{"formula": "fcc copper", "case": "(110)-oriented surface, d_slab = 11.3 Å", "xc": "PBE", "density of states within about 0.2 eV of the Fermi level [states/eV per atom]": 0.273}
{"formula": "niobium diselenide", "sg": "#194", "case": "two-dimensional structure, N = 3 layers", "xc": "PBE+D3(BJ)", "density of states within about 0.2 eV of the Fermi level [states/eV per atom]": 0.863}
{"formula": "CaCdGeP2", "sg": "P63mc", "case": "(11-20) surface, 7.9 Å film", "xc": "PBE", "remark": "doubtful: it includes the strain energy of another functional's geometry", "surface energy [J/m2]": 0.66}
{"formula": "sulvanite Cu3NbSe4", "sg": "P-43m", "case": "Hf substituting for Nb, 1 in 4", "xc": "PBEsol", "theoretical widest gap near the Fermi level [eV]": 1.322, "theoretical gap between filled and empty levels [eV]": 0.000, "experiment": "undoped Cu3NbSe4 (P-43m): band gap = 2.14 eV (powder, optical absorption)"}
{"formula": "BAlAsSb", "sg": "P3m1", "xc": "PET-MAD-S 1.6 (machine-learned potential)", "formation energy [eV/atom]": 0.26}
{"formula": "2H-MoTe2", "sg": "P63/mmc", "case": "Fe substituting for Mo, under +2% of biaxial strain in the (0001) plane, 1 in 8", "xc": "rev-vdW-DF2", "lattice constant a [Å]": 3.604, "lattice constant c [Å]": 13.78, "mean distance from the doped site to its 6 nearest neighbours [Å]": 2.643, "change in volume per atom [%]": -0.858}
{"formula": "L12 TiPt3", "sg": "Pm-3m", "xc": "rev-vdW-DF2", "theoretical band gap [eV]": 0.00}
{"formula": "L10 PdAu", "xc": "EAM (force field)", "volume [Å³/atom]": 15.8}
{"formula": "ordered Mg2Ge0.5Si0.5O4", "sg": "#156", "case": "substitutional Ag impurity at the Mg site (site 2 of 2), x_Ag = 25%", "xc": "PBE", "net spin moment of the cell [μB]": 1, "largest spin moment on one atom [μB]": 0.436}
{"formula": "InGaNAs", "sg": "#156", "case": "(11-20)-oriented surface, d_slab = 7.5 Å", "xc": "RPBE+D3", "electron affinity [eV]": 4.31}
{"formula": "indium monotelluride", "sg": "#160", "case": "two-dimensional structure, number of layers: 1", "xc": "vdW-DF-cx", "remark": "doubtful", "mean electron effective mass [m_e]": 0.15}
{"formula": "ordered Mg0.8Zn0.2O", "sg": "#12", "xc": "MACE-MPA-0+D3(BJ) (machine-learned potential)", "volume [Å³/atom]": 9.4}
{"formula": "trichromium silicide", "sg": "#225", "case": "(110)-oriented surface, d_slab = 8.0 Å", "xc": "PBE", "remark": "doubtful", "work function [eV]": 4.44, "experiment": "Cr3Si (phase not stated): work function = 3.23 eV (1400 K, thermionic emission)"}
{"formula": "Zr2NiAs2 (zirconium nickel arsenide)", "sg": "#194", "case": "substitutional Sc impurity at the Zr site, x_Sc = 25%", "xc": "MS2", "density of states within about 0.4 eV of the Fermi level [states/eV per atom]": 0.293}
{"formula": "antifluorite K2O", "sg": "Fm-3m", "case": "F substituting for O, 1 in 8", "xc": "PBE0", "remark": "doubtful: the moment doesn't fit the electron count, so bands are partly filled on this k-mesh", "theoretical widest gap near the Fermi level [eV]": 2.340, "theoretical gap between filled and empty levels [eV]": 0.000, "net spin moment of the cell [μB]": 0.750, "largest spin moment on one atom [μB]": 0.011}
{"formula": "Al2BN3", "sg": "#38", "xc": "LDA", "remark": "doubtful: it includes the strain energy of another functional's geometry", "formation energy [eV/atom]": -1.21}
{"formula": "wurtzite lithium iodide", "case": "substitutional Br impurity at the I site, 1/18 substitution", "xc": "PBEsol", "lattice constant a [Å]": 4.495, "lattice constant c [Å]": 7.259, "mean distance from the doped site to its 4 nearest neighbours [Å]": 2.561, "change in volume per atom [%]": -1.351}
{"formula": "gadolinium mononitride", "sg": "#225", "case": "(001)-oriented surface, d_slab = 14.8 Å", "xc": "PBEsol", "net magnetic moment [μB/atom]": 3.50}
{"formula": "β-TaNO", "case": "(001)-oriented surface, d_slab = 10.2 Å", "xc": "PBEsol", "surface energy [J/m2]": 1.89}
{"formula": "silicon dioxide", "sg": "#5", "case": "substitutional N impurity at the O site (site 5 of 5), x_N = 6.25%", "xc": "SCAN", "net spin moment of the cell [μB]": 1, "largest spin moment on one atom [μB]": 0.595}
{"formula": "ordered RbCaAs0.5Sb0.5", "sg": "#99", "case": "neutral As on the Sb site, +1.5% biaxial strain in the (001) plane, 24-atom supercell", "xc": "PBEsol", "mean outward shift of the defect site's first shell of neighbours [Å]": -0.072, "largest shift of a host atom [Å]": 0.237}
{"formula": "BiSbSeTe2", "sg": "#160", "case": "two-dimensional structure, N = 3 layers", "xc": "PBEsol+D3(BJ)", "theoretical band gap [eV]": 0.26}
{"formula": "Ga2Al2SiO8", "sg": "C2/m", "xc": "PBE0@PBE", "theoretical widest gap near the Fermi level [eV]": 6.227, "theoretical gap between filled and empty levels [eV]": 6.227}
{"formula": "Sc2TiN3 (scandium titanium nitride)", "sg": "#71", "xc": "BLYP", "remark": "doubtful: it includes the strain energy of another functional's geometry", "energy of mixing from TiN and ScN in the Fm-3m structure [meV/atom]": 2.538}
{"formula": "ordered W0.75Mo0.25S1.5Se0.5", "sg": "#8", "case": "two-dimensional structure, N = 2 layers", "xc": "optB88-vdW", "hole mass (harmonic mean over directions) [m_e]": 0.942}
{"formula": "VMnO3", "sg": "R32", "xc": "PBEsol", "largest spin moment on one atom [μB]": 4.008}
{"formula": "CoAgAl2", "sg": "P4/mmm", "case": "(110) surface, 8.1 Å film", "xc": "PBE", "net magnetic moment [μB/atom]": 0.00}
{"formula": "ordered CoNiSi3.5Ge0.5", "sg": "#42", "case": "substitutional As impurity at the Si site (site 1 of 5), 1/14 substitution", "xc": "PBEsol", "remark": "doubtful: it includes the strain energy of another functional's geometry", "substitution energy [eV]": 0.92}
{"formula": "ordered Mg0.25Zn0.75SiO3", "sg": "#5", "xc": "SevenNet-0 (machine-learned potential)", "formation energy [eV/atom]": -2.41}
{"formula": "TiOsP (titanium osmium phosphide)", "sg": "#189", "xc": "PBEsol", "lattice constant a [Å]": 6.219, "lattice constant c [Å]": 3.676, "experiment": "a = 6.285, c = 3.625 Å (ordered Fe2P type)"}
{"formula": "rutile (titania)", "case": "neutral O monovacancy, calculated in a cell of 24 atoms", "xc": "r2SCAN", "theoretical widest gap near the Fermi level [eV]": 2.185, "theoretical gap between filled and empty levels [eV]": 0.000, "experiment": "undoped TiO2 (rutile, P42/mnm): band gap = 3.1 eV (bulk)"}
{"formula": "gallium bismuthide", "sg": "#129", "xc": "PBE", "theoretical band gap [eV]": 0.00}